Calculated properties

NiIrCo in P3m1 by GGA-PBEsol (remark: doubtful) => a 2.601 Å, cell parameter along the c axis 6.111 Å, density 14.37 g/cm³, average distance from each atom to its closest neighbor 2.481 Å, minimum first-shell coordination distance d_min of Ni 2.443 Å, longest center-to-vertex distance in the Ni coordination polyhedron 2.601 Å
InAlSb2 in P-4m2, at 4 GPa by r²SCAN => a 4.399 Å, cell parameter along the c axis 6.218 Å, density 5.319 g/cm³, average distance from each atom to its closest neighbor 2.663 Å, minimum first-shell coordination distance d_min of In 2.757 Å, longest center-to-vertex distance in the In coordination polyhedron 2.757 Å
Ge1 O4 Ti1 in P2₁ by GGA-PBEsol => a 5.695 Å, cell length b 5.187 Å, cell parameter along the c axis 7.572 Å, density 2.739 g/cm³, average distance from each atom to its closest neighbor 1.764 Å, cell angle beta (conventional cell) 90.31 degrees
PbHgSe2 in R-3m by GGA-PBE => a 4.275 Å, cell parameter along the c axis 20.56 Å, density 8.663 g/cm³, average distance from each atom to its closest neighbor 2.970 Å, minimum first-shell coordination distance d_min of Hg 2.935 Å, longest center-to-vertex distance in the Hg coordination polyhedron 2.935 Å
B1 N1 in P6₃/mmc by rVV10 => a 2.516 Å, density 2.248 g/cm³, average distance from each atom to its closest neighbor 1.452 Å [experimental value: a = 2.5, c = 6.66 Å (hexagonal, 298 K), density 2.25 g/cm³ (hexagonal, theoretical)]
SiCO4 in C2221 by GGA-PBEsol => a 6.263 Å, cell length b 6.265 Å, cell parameter along the c axis 6.237 Å, density 2.825 g/cm³, average distance from each atom to its closest neighbor 1.426 Å, minimum first-shell coordination distance d_min of Si 1.631 Å
Cd1 Te2 Zn1 in P3m1, -1.5% uniaxial strain along [11-20] by GGA-PBEsol => a 4.414 Å, cell parameter along the c axis 7.323 Å, density 5.882 g/cm³, average distance from each atom to its closest neighbor 2.668 Å, minimum first-shell coordination distance d_min of Te 2.626 Å, longest center-to-vertex distance in the Te coordination polyhedron 2.788 Å
tetragonal In₂S₃, -1.5% biaxial strain in the (001) plane by LDA => a 7.454 Å, cell parameter along the c axis 32.86 Å, density 4.742 g/cm³, average distance from each atom to its closest neighbor 2.489 Å, minimum first-shell coordination distance d_min of In 2.449 Å, longest center-to-vertex distance in the In coordination polyhedron 2.642 Å [experimental value: unstrained In2S3 (I41/amd): a = 7.607, c = 32.301 Å (80 K, high-resolution powder XRD), density 4.63 g/cm³]
B2 CuZr by GGA-PBEsol => a 3.222 Å, density 7.681 g/cm³, average distance from each atom to its closest neighbor 2.791 Å [experimental value: a = 3.262 Å (experimental value quoted from Pearson's handbook); CuZr (amorphous, metallic glass): density 7.33 g/cm³]
Cd2 O5 Zn3 in Immm, at 4 GPa by GGA-PBE => a 3.104 Å, cell length b 4.193 Å, cell parameter along the c axis 18.18 Å, density 7.030 g/cm³, average distance from each atom to its closest neighbor 2.074 Å, mean bond length between the Cd site and its 8 nearest neighbours 2.543 Å
As2 Ba1 Ga2 in P2₁/c, at 4.5 GPa by GGA-PBEsol => a 7.216 Å, cell length b 9.437 Å, cell parameter along the c axis 7.500 Å, density 6.135 g/cm³, average distance from each atom to its closest neighbor 2.616 Å, minimum first-shell coordination distance d_min of As 2.475 Å [experimental value: As2 Ba1 Ga2 (P21/c): a = 7.495 Å (single crystal, single-crystal X-ray diffraction, on the paper's own axes); As2 Ba1 Ga2 (phase not stated) at ambient pressure: density 5.53 g/cm³ (200 K, calculated from X-ray cell)]
alpha-Zr in P6₃/mmc by GGA-PBE => a 3.232 Å, cell parameter along the c axis 5.170 Å, density 6.476 g/cm³, average distance from each atom to its closest neighbor 3.188 Å [experimental value: a = 3.23, c = 5.14 Å (hcp, 298 K), density 6.5 g/cm³ (α, hcp, 298 K)]
HfPtSe4 in P2/m, +2% biaxial strain in the (100) plane by PBE+D3(BJ) => a 5.775 Å, cell length b 3.816 Å, cell parameter along the c axis 6.222 Å, density 8.357 g/cm³, average distance from each atom to its closest neighbor 2.582 Å, minimum first-shell coordination distance d_min of Se 2.555 Å
Ge1 S1 Se1 in P3m1 by PBE+D3(BJ) => a 3.505 Å, cell parameter along the c axis 5.831 Å, density 4.917 g/cm³, average distance from each atom to its closest neighbor 2.479 Å, minimum first-shell coordination distance d_min of Se 2.534 Å, longest center-to-vertex distance in the Se coordination polyhedron 2.534 Å [experimental value: Ge1 S1 Se1 (α): density 4 g/cm³]
C2 Ge1 Si2 Sn1 in P3m1 by GGA-PBEsol => a 3.492 Å, cell parameter along the c axis 17.61 Å, density 4.849 g/cm³, average distance from each atom to its closest neighbor 2.074 Å
Ge3 Se3 Sn1 Te1 in Pm, +2.4% biaxial strain in the (001) plane by rVV10 => a 4.671 Å, cell length b 4.203 Å, cell parameter along the c axis 11.50 Å, density 5.156 g/cm³, average distance from each atom to its closest neighbor 2.671 Å, minimum first-shell coordination distance d_min of Te 2.829 Å
WMoRu6 in P-6m2, -1% biaxial strain in the (0001) plane by GGA-PBEsol => a 5.386 Å, cell parameter along the c axis 4.343 Å, density 13.48 g/cm³, average distance from each atom to its closest neighbor 2.670 Å, minimum first-shell coordination distance d_min of Ru 2.669 Å, longest center-to-vertex distance in the Ru coordination polyhedron 2.705 Å
Al5 Cu3 in Pm, -2.4% biaxial strain in the (001) plane by GGA-PBE => a 4.469 Å, cell length b 2.726 Å, cell parameter along the c axis 9.482 Å, density 4.763 g/cm³, average distance from each atom to its closest neighbor 2.606 Å, minimum first-shell coordination distance d_min of Al 2.587 Å
Nb4TiCN4 in R3m, at 7.5 GPa by r²SCAN => a 3.073 Å, cell parameter along the c axis 38.05 Å, density 7.804 g/cm³, average distance from each atom to its closest neighbor 2.158 Å
YInAlN3 in P4mm by GGA-PBEsol => a 3.296 Å, cell parameter along the c axis 13.33 Å, density 6.253 g/cm³, average distance from each atom to its closest neighbor 2.139 Å, minimum first-shell coordination distance d_min of N 2.035 Å, longest center-to-vertex distance in the N coordination polyhedron 2.599 Å
RuNbO4 in Cmmm by LDA => a 6.444 Å, cell length b 6.542 Å, cell parameter along the c axis 3.077 Å, density 6.604 g/cm³, average distance from each atom to its closest neighbor 1.981 Å
Cd3 Mg3 S8 Zn2 in C2/m, at 4.5 GPa by GGA-PBE => a 24.22 Å, cell length b 3.682 Å, cell parameter along the c axis 6.383 Å, density 4.671 g/cm³, average distance from each atom to its closest neighbor 2.572 Å, minimum first-shell coordination distance d_min of Zn 2.520 Å
C4 Hf1 Nb1 Ta2 in Cmmm, -1.5% uniaxial strain along [100] by GGA-PBE => a 6.294 Å, cell length b 9.053 Å, cell parameter along the c axis 3.207 Å, density 12.38 g/cm³, average distance from each atom to its closest neighbor 2.242 Å, minimum first-shell coordination distance d_min of Hf 2.264 Å
O2 Pb1 Sn1 in P4mm, +1% uniaxial strain along [001] by PBE+D3(BJ) => a 3.914 Å, cell parameter along the c axis 4.907 Å, density 7.905 g/cm³, average distance from each atom to its closest neighbor 2.256 Å, minimum first-shell coordination distance d_min of Sn 2.221 Å, longest center-to-vertex distance in the Sn coordination polyhedron 2.221 Å